gamma′-TiCo3 / DFT-r2SCAN / average volume per atom 11.5 Å³ per atom; vs lab value: volume 11.38 Å³/atom (diffraction)
Ge3Si [No. 122] / DFT-HSE06 / magnetic moment per atom 0.00 μ_B/atom
cupric molybdate [No. 63] / DFT-HSE06 / theoretical E_gap 3.28 eV
VW2Ga2B4 [No. 71] / DFT-r2SCAN / incompressibility 251 GPa
TbCoGe2 [No. 63], (131) slab, nonmagnetic calculation / DFT-r2SCAN / specific surface energy 1.24 J/m²
In3TaO7 [No. 20] / DFT-r2SCAN / E_form -2.16 eV atom⁻¹
zinc silicon nitride [No. 156] / DFT-HSE06 / theoretical E_gap 4.06 eV
(H3O)PbFe5(HSO4)6(SO4)6 [P1] / r²SCAN+U+rVV10 / E_form -1.46 eV atom⁻¹
Bi2CuO4 [P4/ncc] / r²SCAN+U / ρ_calc 8.57 g cm⁻³ / energy relative to the most stable decomposition products -29 meV/atom; vs lab value: density 8.5 g/cm³ (kusachiite)
Hf3Zr9O4 [No. 155], (10-10) slab / DFT-r2SCAN / specific surface energy 1.98 J/m²
NaSbSe2 [No. 227] / DFT-r2SCAN / ρ_calc 4.90 g cm⁻³ / energy relative to the most stable decomposition products 36 meV/atom / cohesive energy (E_coh) 2.89 eV atom⁻¹; vs lab value: NaSbSe2 (β, NaCl type, high-temperature modification, Fm-3m): density 4.68 g/cm³ (directly measured, not X-ray density)
Cs12HfSiTe2F16 [No. 164] / r²SCAN+rVV10 / average volume per atom 25.4 Å³ per atom